{"compound": "ordered Sn0.5Si0.5O2", "space_group": "P21, No. 4", "system": "cell parameters taken from GeSiO4", "method": "GGA-PBE", "mh* (harmonic average over directions) [m_e]": 2.212}
{"compound": "Al2NP", "space_group": "P3m1", "method": "GGA-PBEsol", "lowest optical-branch frequency at the BZ center (negative for an imaginary mode) [cm⁻¹]": 144.7}
{"compound": "In2O3", "space_group": "P-4m2, No. 115", "method": "r²SCAN", "remark": "doubtful", "D(E) averaged from about 0.2 eV below to about 0.2 eV above EF [states/eV per atom]": 0.084}
{"compound": "MoKS2", "space_group": "P-1, No. 2", "system": "+2% [100] uniaxial strain", "method": "GGA-PBEsol", "CBM effective mass [m_e]": 0.59}
{"compound": "NbVCSi", "space_group": "R3m, No. 160", "method": "GGA-PBE", "lattice constant a [Å]": 3.042, "length of lattice vector c [Å]": 19.46, "mass per unit volume [g/cm³]": 5.878, "⟨dNN⟩ [Å]": 2.227, "smallest first-neighbour distance of silicon [Å]": 2.670, "longest Si bond length in the first coordination shell [Å]": 3.042}
{"compound": "ordered Zr0.5Ti4.5Ge3", "space_group": "Amm2, No. 38", "system": "ε_biax = +1.6% in the (010) plane, all other strains zero", "method": "GGA-PBEsol", "⟨dNN⟩ [Å]": 2.609, "smallest first-neighbour distance of zirconium [Å]": 2.670, "longest Zr bond length in the first coordination shell [Å]": 3.250}
{"compound": "cubic perovskite BaRuO3", "space_group": "Pm-3m", "system": "+2% uniaxial strain along [111]", "method": "r²SCAN", "remark": "doubtful", "magnetic moment [μB/atom]": 0.46, "measured": "unstrained BaRuO3 (3C cubic perovskite, Pm-3m): saturation moment per atom = 0.16 μB"}
{"compound": "SnSeTe", "space_group": "P63mc, No. 186", "system": "at a pressure of 1.5 GPa", "method": "LAK", "D(E) averaged from about 0.2 eV below to about 0.2 eV above EF [states/eV per atom]": 0.500}
{"compound": "Ta3CN2", "space_group": "P-6m2, No. 187", "method": "GGA-PBEsol", "formation enthalpy [eV/atom]": -0.85}
{"compound": "AlScLa2O6", "space_group": "R-3, No. 148", "system": "+2% (0001) biaxial strain", "method": "GGA-PBEsol", "relative change in the (0001) interplanar spacing [%]": -1.261}
{"compound": "AlGaIn2N4", "space_group": "P3m1, No. 156", "method": "GGA-PBE", "GH [GPa]": 72.05, "Young's modulus (Voigt–Reuss–Hill average) [GPa]": 185.5, "C11 [GPa]": 241.6, "C12 [GPa]": 96.62, "C13 [GPa]": 83.61}
{"compound": "TaNb2C3", "space_group": "Immm", "method": "r²SCAN", "mean atomic volume [A^3/atom]": 11.2}
{"compound": "In4Te2SeS", "space_group": "P3m1, No. 156", "method": "PET-OMat-S+D3(BJ) (machine-learned potential)", "remark": "without LO-TO splitting", "maximum zone-center phonon frequency (no LO-TO splitting) [cm⁻¹]": 231}
{"compound": "LaSb2FeO6", "space_group": "R3, No. 146", "system": "at a pressure of 5 GPa", "method": "GGA-PBEsol", "mean atomic volume [A^3/atom]": 13.3}
{"compound": "SnTaSr2O6", "space_group": "P4/mmm, No. 123", "method": "DFT-LDA", "remark": "doubtful", "D(E) averaged from about 0.2 eV below to about 0.2 eV above EF [states/eV per atom]": 0.113}
{"compound": "Hf3N2O3", "space_group": "Cmcm, No. 63", "method": "GGA-PBEsol", "remark": "doubtful", "mean atomic volume [A^3/atom]": 13.7}
{"compound": "Ni2PCl", "space_group": "P-4m2, No. 115", "system": "+1.6% (110) biaxial strain", "method": "PET-OMat-S (machine-learned potential)", "mean atomic volume [A^3/atom]": 15.8}
{"compound": "CdSiAsI", "space_group": "P3m1", "method": "MS2", "remark": "doubtful", "D(E) averaged from about 0.2 eV below to about 0.2 eV above EF [states/eV per atom]": 0.126}
{"compound": "marcasite-type RuAs2", "space_group": "Pnnm, No. 58", "system": "+1% (001) biaxial strain", "method": "r²SCAN", "remark": "doubtful", "mh* (harmonic average over directions) [m_e]": 0.300}
{"compound": "Fe2NF", "space_group": "P-4m2", "system": "at 5 GPa", "method": "GGA-PBEsol", "mean atomic volume [A^3/atom]": 9.4}
{"compound": "NiFeB", "space_group": "Ima2, No. 46", "method": "SCAN", "D(E) averaged from about 0.2 eV below to about 0.2 eV above EF [states/eV per atom]": 0.515, "spin polarization around the Fermi energy [%]": -58.82, "maximum atom-resolved spin moment [μ_B]": 2.480}
{"compound": "ordered AlP0.5Sb0.5", "space_group": "P-4m2, No. 115", "method": "PBE+D4", "GH [GPa]": 37.68, "Young's modulus (Voigt–Reuss–Hill average) [GPa]": 95.33, "C11 [GPa]": 127.1, "C12 [GPa]": 26.69, "C13 [GPa]": 49.89}
{"compound": "NiFe5O8", "space_group": "F-43m, No. 216", "method": "SevenNet-l3i5 (machine-learned potential)", "mean atomic volume [A^3/atom]": 11.2}
{"compound": "ordered Sn0.5Ge0.5Se2", "space_group": "P-3m1, No. 164", "system": "+2.4% [0001] uniaxial strain", "method": "r2SCAN+D3(BJ)", "mean ε_trans [%]": -0.174}
{"compound": "EuSiSb2", "space_group": "P3m1, No. 156", "method": "SCAN", "remark": "doubtful: it includes the strain energy of another functional's geometry", "formation enthalpy [eV/atom]": -0.01}
{"compound": "MoVSSe3", "space_group": "P3m1, No. 156", "method": "MACE-MPA-0 (machine-learned potential)", "remark": "doubtful: it includes the strain energy of another functional's geometry", "formation enthalpy [eV/atom]": -0.72}
{"compound": "Al", "method": "vdW-DF-C09", "computed energy band gap [eV]": 0.00, "measured": "band gap = 0 eV (a metal, no gap)"}
{"compound": "AgLaSeTe", "space_group": "P21/c, No. 14", "method": "GGA-PBE", "formation enthalpy [eV/atom]": -1.22}
{"compound": "Al4RhPt3", "space_group": "R3, No. 146", "method": "GGA-PBE", "mean atomic volume [A^3/atom]": 14.7}
{"compound": "NiIrSi4", "space_group": "P4/mmm, No. 123", "method": "GGA-PBEsol", "D(E) averaged from about 0.2 eV below to about 0.2 eV above EF [states/eV per atom]": 0.181, "GH [GPa]": 52.15, "Young's modulus (Voigt–Reuss–Hill average) [GPa]": 142.8, "C11 [GPa]": 265.6, "C12 [GPa]": 107.5, "C13 [GPa]": 161.9}
{"compound": "AgMn4NaO8", "space_group": "Pc, No. 7", "method": "PBE+U", "formation enthalpy [eV/atom]": -1.77}
{"compound": "VMo2Ti2N5", "space_group": "I4mm, No. 107", "method": "PET-OMat-S (machine-learned potential)", "mean atomic volume [A^3/atom]": 9.7}